Ba4Po3Te (Pm-3m)
functional: PBEsol
formation enthalpy: -1.61 eV/atom

tetragonal Cu₂NiSn (P4/mmm)
functional: PBEsol
formation enthalpy: -0.06 eV/atom
observed: Cu2NiSn (alloy, Fm-3m): formation enthalpy -56.39 kJ/mol, or -0.1461 eV/atom (298 K, tin solution drop calorimetry)

AgInSn (Cm)
functional: OFR2
remark: doubtful: it includes the strain energy of another functional's geometry
formation enthalpy: 0.09 eV/atom

monoclinic Ba₄Pb₂BiAsSb₂ (Pm)
functional: r²SCAN+rVV10+SOC
remark: doubtful: it includes the strain energy of another functional's geometry
formation enthalpy: -0.90 eV/atom